Calculated properties

Q: What does LDA give for SiH8 in I-4m2 (at 2 GPa)?
A: The calculated electronic band gap is 5.29 eV.

Task: estimate the BLYP result for monoclinic Ba2BiO6Ta.
Answer: calculated electronic band gap 2.58 eV
Measurements on Ba2BiO6Ta (R-3) find a band gap of 3.2 eV (film, 40 nm, optical absorption).

Q: What does r2SCAN give for Fe4NiPt5 in P4/mmm (under 1.5 GPa)?
A: The calculated electronic band gap is 0.00 eV.

Q: What does HSE06 give for Al3BN5Sc in Cm (lattice parameters set to GaAl3BN5 values)?
A: The calculated electronic band gap is 3.53 eV.